Computed values

PET-OMat-S (machine-learned potential) gives Co2NiPtSi8 in I4/mmm a compression modulus of 155 GPa. DFT (PBE) predicts that Y2InGaAl2N6 in P1 has a compression modulus of 146 GPa. DFT (r2SCAN) gives TaNbC2 in P4/mmm a compression modulus of 325 GPa. PET-OMat-S+D3(BJ) (machine-learned potential) gives ZrSe2 in P-3m1 a compression modulus of 41 GPa. MACE-MPA-0 (machine-learned potential) predicts that ZnSnO3 in C2/m has a compression modulus of 121 GPa. GFN1-xTB (tight binding) gives InGa5P6 in P3m1 a compression modulus of 71 GPa. PET-OMat-S (machine-learned potential) gives Rb3Ag2AuC6N6 in P-1 a compression modulus of 10 GPa. DFT (LDA) gives rock-salt InN in Fm-3m a compression modulus of 183 GPa. In experiments on InN (Fm-3m), the bulk modulus is 170 GPa. PET-OMat-S (machine-learned potential) gives Ag4Bi4Se7S in R3m a compression modulus of 55 GPa. MACE-MPA-0 (machine-learned potential) predicts that CdCr2Se4 spinel has a compression modulus of 65 GPa. When CdCr2Se4 (Fd-3m) is measured, the bulk modulus is 81 GPa (powder, 300 K, synchrotron XRD in helium). DFT (PBE) predicts that Al12P10SbAs in Amm2 has a compression modulus of 78 GPa. PET-OMat-S+D3(BJ) (machine-learned potential) gives InGaAl2As2Sb2 in Pm a compression modulus of 53 GPa. PET-OMAD-S (machine-learned potential) predicts that Cd3Zn2S3TeSe in P1 has a compression modulus of 58 GPa. PET-OMAD-S (machine-learned potential) predicts that Pb2SeS in P4/mmm has a compression modulus of 50 GPa. DFT (LDA) gives MgZnIn4O8 in F-43m a compression modulus of 158 GPa. PET-OMat-S (machine-learned potential) gives HfTiW2O8 in P1 a compression modulus of 207 GPa. PET-MAD-S 1.6 (machine-learned potential) predicts that CuInSSe in P3m1 has a compression modulus of 62 GPa. DFT (PBEsol) predicts that Te8S in C2 has a compression modulus of 33 GPa. r2SCAN+rVV10 predicts that litharge-type SnO has a compression modulus of 44 GPa. When SnO (P4/nmm) is measured, the bulk modulus is 35 GPa. PET-OMAD-S (machine-learned potential) predicts that Y9ScIn2N12 in C2/m has a compression modulus of 165 GPa. PET-OMat-S (machine-learned potential) predicts that Ti3VO8 in C2/m has a compression modulus of 207 GPa. PBEsol+D3(BJ) gives Al4AsP3 in P-43m a compression modulus of 88 GPa. DFT (r2SCAN) predicts that TaNb2WO8 in Cmm2 has a compression modulus of 246 GPa. DFT (LDA) predicts that Te4S5 in P1 has a compression modulus of 31 GPa.